crystal	symmetry	system	method	remark	result	observed
hexagonal Al6Ga2Mn	No. 190	-	r²SCAN	-	density of states within about 0.4 eV of the Fermi level 0.282 states/eV per atom; energy relative to the P-62m order with 0% unlike pairs 64.95 meV/atom	-
tetragonal PdNi3	No. 139	spin-polarized, FM	r²SCAN	-	density of states within about 0.4 eV of the Fermi level 1.171 states/eV per atom; spin polarisation near the Fermi level -78.40 %; largest spin moment on one atom 0.835 μB	-
orthorhombic PtCdSi	No. 62	-	MS2	-	density of states within about 0.4 eV of the Fermi level 0.320 states/eV per atom	-
tetragonal Ga4ZnLiCo6	No. 139	-	r2SCAN+SOC	-	density of states within about 0.4 eV of the Fermi level 0.652 states/eV per atom	-
Cu2MnSnS4	Aem2	-	GGA-PBEsol	-	density of states within about 0.4 eV of the Fermi level 0.377 states/eV per atom; spin polarisation near the Fermi level 13.74 %; largest spin moment on one atom 3.645 μB	Cu2MnSnS4 (I-42m): ordered moment 4.28 μB (single crystal, for Mn, 2 K, single-crystal neutron diffraction)
monoclinic C26H12Br4GaS14	No. 11	(001) in-plane biaxial strain of -1.6%	r2SCAN+D3(BJ)	-	density of states within about 0.4 eV of the Fermi level 0.050 states/eV per atom	-
orthorhombic Cu6AgNi	No. 25	-	HSE	-	density of states within about 0.4 eV of the Fermi level 0.294 states/eV per atom	-
BaSrIrO4	Cmcm	-	WC	doubtful: the cells may be in different spin or electronic states, so their differences needn't come from the stated change	density of states within about 0.4 eV of the Fermi level 0.468 states/eV per atom	-